Calculated properties

Compound  Symmetry  System  Functional  Formation energy [eV per atom]  experimental value
RuPdBe2  Fm-3m  -  r2SCAN  -0.4  -
Br5 Ce1 I1 Li2  Cm, monoclinic  -  r²SCAN+rVV10  -1.7  -
Ti3Mo3Al2  R32  -  r²SCAN+rVV10  -0.3  -
F1 I1 Y1  P4/nmm, tetragonal  -  rev-vdW-DF2  -2.3  -
C2 Li2 O4  P2$_1$/c, monoclinic  -  HSE06+D3  -1.7  formation enthalpy -1375 kJ/mol (powder, 298.15 K, solution calorimetry)
Y2TcRuI  P63mc  -  r²SCAN+rVV10  -0.6  -
Ba2 O6 Te1 Zn1  Fm-3m, cubic  -  r2SCAN  -2.2  -
Ag1 Au1  P-6m2, hexagonal  -  r2SCAN  -0.1  Ag0.5Au0.5 (alloy, Fm-3m): formation enthalpy -0.95 kcal/mol (solid solution)
Bi4 Hf3 Pd4  Amm2, orthorhombic  -  r2SCAN  -0.5  -
O6 Pb2 Ti1 Zr1  R3, rhombohedral  -  HSE06  -2.5  -
Ge2 K1 Sb1 Te4  R-3m, rhombohedral  -  r²SCAN+rVV10  -0.3  -
YbTiN2  R-3m  -  r2SCAN  -1.8  -
Re1 Y3  Pnma, orthorhombic  -  r2SCAN  0.1  -
Ca2 Co1 O6 Pa1  R-3, rhombohedral  -  r²SCAN+U  -3.0  -
Pd2Sn  Pnma  -  r2SCAN  -0.5  -
Cr1 H3 Ti1  R3m, rhombohedral  -  r2SCAN  -0.3  -
O1 Ta1 Ti2  R-3m, rhombohedral  -  r2SCAN  -1.4  -
Y2AsI2  P-3m1  -  r²SCAN+rVV10  -1.7  -
NbRu3B  Pm-3m  -  r2SCAN  -0.3  -
YFeSi2  P21/m  no spin  r2SCAN  -0.6  -
Cl2 Ga1 H2 Sb1  Imm2, orthorhombic  -  r²SCAN+D4  -0.5  -
Mg1 P2 Si1  P-4m2, tetragonal  -  r2SCAN  -0.4  -
Sr2TaSbO6  R-3  -  r2SCAN  -2.7  -
B1 H4 K1  F-43m, cubic  -  PBEsol  -0.4  formation enthalpy -227 kJ/mol, or -0.392 eV/atom (cubic, 298 K)
Nb3SbS6  P6322  -  r2SCAN  -1.1  -
La1 O1 Sb1 Zn1  P4/nmm, tetragonal  -  r2SCAN  -1.9  -
ScBeB4  Cmmm  -  r2SCAN  -0.5  -
SnGeOF2  C2/m  -  rev-vdW-DF2  -1.9  -
Ba1 Cu1 S4  P4/m, tetragonal  -  r²SCAN+rVV10  -0.9  -
BaPtAlSi2  I4mm  -  r2SCAN  -0.6  -
TlOCN  Ima2  -  rev-vdW-DF2  -0.5  -
YZr3S6  C2/m  -  r2SCAN  -2.0  -